Computed values

Calculations on tetragonal CrO (space group P4_2/mmc, #131) with HSE yield a V/N of 11.7 Å³/atom.
Calculations on CuFe(BO3)2 (space group R-3) with r²SCANh yield a V/N of 8.6 Å³/atom.
Calculations on orthorhombic ZnGa2SiN4 (space group Pna2_1, #33) with r²SCAN yield a V/N of 10.8 Å³/atom.
Calculations on Co3Ge7 (space group Im-3m) with r²SCAN yield a V/N of 14.4 Å³/atom.
Calculations on rhombohedral Nb4Si (space group R-3, #148) (no spin) with r²SCAN yield a V/N of 16.9 Å³/atom.
With r²SCAN+rVV10, we obtain for tetragonal Bi2ZrO5 (space group P-4, #81) a V/N of 15.0 Å³/atom.
Calculations on orthorhombic Cs2TiSe3 (space group Cmcm, #63) with r²SCAN yield a V/N of 35.4 Å³/atom.
With rev-vdW-DF2, we obtain for tetragonal S (space group P4/n, #85) a V/N of 28.1 Å³/atom. Experimentally, S (Fddd) has a volume of 26.15 Å³/atom (293 K, diffraction).
Calculations on trigonal Hg3Cd4Te6I2 (space group P3m1, #156) with r²SCAN+rVV10 yield a V/N of 35.5 Å³/atom.
Calculations on monoclinic NbP2Se7 (space group C2/m, #12) (no spin) with r²SCAN+rVV10 yield a V/N of 25.2 Å³/atom.
Calculations on monoclinic AgRuO(PO4) (space group C2/c, #15) with r²SCAN+rVV10 yield a V/N of 11.4 Å³/atom.
With MS2, we obtain for rock-salt ScAs (space group Fm-3m) a V/N of 20.3 Å³/atom. In the lab, it shows a volume of 20.39 Å³/atom (diffraction).
Calculations on monoclinic Ba2Ga2Se5 (space group C2/c, #15) with r²SCAN yield a V/N of 29.9 Å³/atom.
Calculations on trigonal ZnMnCrTe3 (space group P3m1, #156) with r²SCAN+rVV10 yield a V/N of 25.1 Å³/atom.
With r²SCAN+rVV10, we obtain for tetragonal In2Sn2O5 (space group P-4m2, #115) a V/N of 15.1 Å³/atom.
Calculations on elpasolite Cs2NaInCl6 with HSEsol yield a V/N of 28.8 Å³/atom.
With r²SCAN, we obtain for rhombohedral ScTh2PN2S (space group R3m, #160) a V/N of 19.6 Å³/atom.
With r²SCAN, we obtain for cubic Nb3CrGaN (space group P2_13, #198) a V/N of 14.4 Å³/atom.
Calculations on monoclinic Cu2ZnAs2 (space group C2, #5) with r²SCAN+rVV10 yield a V/N of 17.9 Å³/atom.
With r²SCAN, we obtain for MgMnIr (space group P4/nmm) a V/N of 15.5 Å³/atom.
Calculations on monoclinic MgPtTe2 (space group C2/m, #12) (no spin) with r²SCAN yield a V/N of 25.6 Å³/atom.
With r²SCAN, we obtain for orthorhombic Ru2Cu4Si (space group Ama2, #40) a V/N of 12.1 Å³/atom.
Calculations on Ba3Zn2O5 (space group Cmce) with r²SCAN yield a V/N of 17.5 Å³/atom.
Calculations on rhombohedral PaSc3OsPt3Sb4 (space group R3m, #160) with r²SCAN yield a V/N of 22.2 Å³/atom.